Computed values

LDA predicts that In6Ga2Se5S3 in Pm, monoclinic has a V/N of 26 Å³ per atom.

r2SCAN predicts that baddeleyite-type TiO2 in P2_1/c, monoclinic has a V/N of 10 Å³ per atom. Experimentally, it has a volume of 8.68 Å³/atom (diffraction).

PBE+D3 gives Si3C5 in P-43m, cubic (biaxially strained by -2.25% in the (001) plane) a V/N of 9 Å³ per atom.

PET-OMat-S+D3(BJ) (machine-learned potential) gives GaSbSe2Te in R3m, rhombohedral a V/N of 25 Å³ per atom.

PBEsol predicts that PdGa2 in I4/mcm, tetragonal has a V/N of 16 Å³ per atom.

PBEsol predicts that IrNiSi in F-43m has a V/N of 14 Å³ per atom.

PBEsol predicts that HfZrO4 in P-4m2 (+1% biaxial strain in the (001) plane) has a V/N of 11 Å³ per atom.

PBEsol gives BaSrZrSnO6 in P42/mmc a V/N of 14 Å³ per atom.

PBEsol gives CaZn2Cu3 in Cmmm, orthorhombic (-1.5% [100] uniaxial strain) a V/N of 15 Å³ per atom.

PBE predicts that cubic PbTiO3 (initialized in Pm-3m symmetry) has a V/N of 13 Å³ per atom. In the lab, PbTiO3 (P4mm) shows a volume of 12.66 Å³/atom (90 K, diffraction).

PBE+D3(BJ) predicts that WMo2ReS8 in Imm2 has a V/N of 17 Å³ per atom.

revPBE predicts that ZnF2 in Fm-3m has a V/N of 11 Å³ per atom. As measured, ZnF2 (P42/mnm) has a volume of 11.56 Å³/atom (diffraction).